Simulation summary

1. HgZnSSe (space group R3m): PBE ΔEf -0.43 eV atom⁻¹
2. Ba3SrZr2Nb2O12 (space group I4mm), +0.5% uniaxial strain along [001]: PBEsol calculated bandgap 0.00 eV
3. GaV2O4 (space group Fd-3m), (110) in-plane biaxial strain of -1%: PET-MAD-S 1.6 (machine-learned potential) strain energy per atom 1.712 meV atom⁻¹, mean in-plane stress σ∥ (positive = tensile) -2.689 GPa
4. ZrPI, atomically thin sheet, isotropic in-plane strain of +3%: LDA lowest ω_opt(Γ) (< 0 if imaginary) 90.66 cm⁻¹
5. Ge3Hf3N8 (space group P-6), (0001) in-plane biaxial strain of -1%: PBE average volume per atom 14.7 A^3/atom
6. ordered Hf0.5Zr0.25Ti0.25O2 (space group P1): PBEsol (remark: doubtful) directional harmonic mean hole mass ⟨1/mh*⟩⁻¹ 2.715 m_0
7. Ti2SbAsTe5 (space group P3m1): rev-vdW-DF2 ΔEf -0.23 eV atom⁻¹
8. Al2ScB3N6 (space group P-6m2), in the GaAl2B3N6 lattice: HSE06 calculated bandgap 0.00 eV
9. MoZrN2 (space group R-3m), uniaxial strain ε = +3% along [1-100]: LDA mean density of states in a window of roughly ±0.2 eV centred on EF 0.595 states/eV per atom, mean magnitude of the group velocity on the Fermi surface 4.095 10⁵ m/s
10. P4O3S3 (space group C2): PBE+D3 effective mass of electrons 0.67 m_0
11. thallium arsenic selenide (space group R3m), under 3 GPa: GW (G0W0 from PBE) calculated bandgap 0.60 eV; vs measured: Tl3AsSe3 (R3m) at ambient pressure: band gap = 1.3 eV
12. InScLa2O6 (space group P4/mmm): PBE (remark: doubtful) directional harmonic mean hole mass ⟨1/mh*⟩⁻¹ 1.228 m_0
13. Au3In (space group Pmmn), +0.8% uniaxial strain along [100]: PET-MAD-S 1.6 (machine-learned potential) average volume per atom 18.7 A^3/atom; vs measured: unstrained Au3In (Pmmn): volume = 17.98 Å³/atom (diffraction)
14. hcp Ni (space group P63/mmc): PBEsol spin polarization around the Fermi energy -83.04 %, largest on-site spin moment 0.631 μ_B, E − E_bcc -74.39 meV atom⁻¹; vs measured: Ni (fcc, Fm-3m): ordered moment = 0.6 μB (for Ni, 0 K, neutron diffraction)
15. Pd5La (space group P6/mmm): PET-OMAD-S (machine-learned potential) (remark: without LO-TO splitting) ω_max(Γ) 256 cm⁻¹
16. C54 titanium disilicide (space group Fddd), under 3 GPa: PBEsol lowest ω_opt(Γ) (< 0 if imaginary) 193.7 cm⁻¹